{"compound": "VCrGaC", "space_group": "P-3m1, #164", "method": "DFT-LDA", "volume per atom [Å³/atom]": 10.9}
{"compound": "W2S", "space_group": "C2/m, #12", "method": "GGA-PBEsol", "volume per atom [Å³/atom]": 16.4}
{"compound": "ZrTiV3Fe", "space_group": "R3m, #160", "method": "HSE", "volume per atom [Å³/atom]": 14.7}
{"compound": "hafnon (hafnium(IV) silicate)", "system": "+1% uniaxial strain along [001]", "method": "MACE-MPA-0 (machine-learned potential)", "volume per atom [Å³/atom]": 11.0, "experimental value": "unstrained HfSiO4 (I41/amd): volume = 10.73 Å³/atom (diffraction)"}